{"formula": "orthorhombic Pt5Co3Ti", "sg": "No. 44", "xc": "DFT (PBEsol)", "electronic density of states near the Fermi level (within about 0.2 eV) [states/eV per atom]": 1.136, "DOS spin polarization near E_F [%]": -46.91, "highest spin moment of any atom [Bohr magnetons]": 1.579}
{"formula": "orthorhombic BiGa2SbO8", "sg": "No. 71", "xc": "MACE-MPA-0 (machine-learned potential)", "average volume per atom [Å^3/atom]": 12}
{"formula": "tetragonal InSrBa2O", "sg": "No. 123", "xc": "WC", "electronic density of states near the Fermi level (within about 0.2 eV) [states/eV per atom]": 0.721}
{"formula": "C15 Fe2Zr", "case": "biaxial ε_∥ = -1.5%, (001) plane", "xc": "EAM (force field)", "average volume per atom [Å^3/atom]": 13, "experiment": "unstrained Fe2Zr (Fd-3m): volume = 14.83 Å³/atom (diffraction)"}